Computed values

Q: What does MACE-MPA-0 (machine-learned potential) give for magnesium cobalt oxide (MgCoO2) (Pmn21) (remark: not the ground state)?
A: The volume is 13 Å³ per atom.

Q: What does PBEsol0 give for ordered Ge0.625Si0.375 (P3m1) (uniaxial ε_[11-20] = -2.4%, ε_⊥ = 0)?
A: The theoretical smallest direct gap is 1.635 eV.

Q: What does PBE+D3 give for SnC2O6 (C222)?
A: The mean electron mass is 0.62 electron masses.

Task: estimate the r2SCAN result for ordered In0.75Ga0.25Te (Cm).
Answer: theoretical smallest direct gap 0.311 eV

Q: What does PBEsol give for Pb2CrSe2Te (P3m1)?
A: The net moment is 0.5 μB per atom.

Q: What does LDA give for ordered Al0.5In0.5N (P-6m2)?
A: The energy of formation is -0.2 eV per atom.

Task: estimate the PBE result for ordered CoGe0.25Si0.75 (Pm) (P = 16 GPa).
Answer: density of states at the Fermi level 0.537 states/eV per atom, spin polarisation near the Fermi level -15.86 % and largest spin moment on one atom 0.295 μB

Task: estimate the PBEsol result for Pb3S2Se (P-3m1) (+0.75% uniaxial strain along [11-20]).
Answer: volume 27 Å³ per atom

Q: What does SevenNet-0 (machine-learned potential) give for Te2SO9 (Cmmm)?
A: The volume is 13 Å³ per atom.

Task: estimate the r2SCAN result for the Au-Cu-Sn compound AuCuSn2 (Pnnm) (+1% [010] uniaxial strain).
Answer: theoretical band gap 0.0 eV

In experiments on Hf3AlC2 (P63/mmc), the density is 10.65 g/cm³ (theoretical density from lattice parameters) and a = 3.28, c = 19.66 Å.
Task: estimate the r2SCAN result for Hf3AlC2 MAX phase (P63/mmc).
Answer: density 10.65 g/cm³, mean distance to the nearest neighbour 2.380 Å, lattice constant a 3.281 Å, lattice constant c 19.61 Å and mean distance from the Hf site to its first shell of neighbours 2.289 Å

Task: estimate the PBEsol result for titanium molybdenum platinum silicide (Ti2MoPtSi4) (Pm) (+3% biaxial strain parallel to (001)).
Answer: energy relative to the unstrained cell 3.288 meV/atom and mean in-plane stress, positive in tension 1.951 GPa

Task: estimate the PBE result for the Au-Ni compound AuNi2 (I4/mmm).
Answer: volume 13 Å³ per atom

Q: What does r2SCAN give for BaZn2PAs (P4mm)?
A: The energy of formation is -0.7 eV per atom.

Task: estimate the PBEsol result for scandium cobalt germanide (Sc4Co7Ge6) (Im-3m) (uniaxial ε_[111] = +1.6%, ε_⊥ = 0).
Answer: density of states within about 0.4 eV of the Fermi level 0.601 states/eV per atom

Q: What does PBE give for manganese iridium cobalt silicide (Mn4IrCo6Si6) (Im-3m)?
A: The largest spin moment on one atom is 3.130 μB.

Q: What does PW91 give for zirconium oxide sulfide (ZrOS) (P213) (+1.5% biaxial strain parallel to (001))?
A: The hole mass (harmonic mean over directions) is 0.651 m_e.

Experiment gives LaIr2Si2 (I4/mmm) a volume of 17.18 Å³/atom (diffraction).
Task: estimate the SCAN result for LaIr2Si2 (I4/mmm).
Answer: volume 17 Å³ per atom

Q: What does PBEsol give for antifluorite dipotassium selenide (Fm-3m) (+1.5% biaxial strain parallel to (001)) (remark: doubtful)?
A: The hole mass (harmonic mean over directions) is 2.816 m_e.

Task: estimate the r²SCAN+D4 result for ordered Ga0.5Al0.5N (P3m1).
Answer: volume 11 Å³ per atom

Task: estimate the LDA result for iron copper oxide (FeCuO4) (Amm2).
Answer: energy of formation -0.9 eV per atom

Task: estimate the MACE-MPA-0 (machine-learned potential) result for La2ZrTiO7 (Cmc21).
Answer: shear modulus (Hill average) 44.34 GPa, Young's modulus (Hill average) 117.9 GPa, Poisson's ratio (Hill average) 0.330, longitudinal speed of sound in a polycrystal 5.554 km/s, transverse speed of sound in a polycrystal 2.799 km/s and elastic Debye temperature 386.7 K

Task: estimate the PBE result for IrPt3Ge2Si2 (Pm).
Answer: lattice constant a 5.610 Å, lattice constant b 3.670 Å, lattice constant c 6.160 Å, density 12.82 g/cm³, mean distance to the nearest neighbour 2.447 Å and β of the conventional cell 90.18 °

Task: estimate the PBEsol result for magnesium zinc tin oxide (MgZnSn2O6) (Pm) (uniaxial ε_[010] = +1.5%, ε_⊥ = 0).
Answer: theoretical smallest direct gap 0.382 eV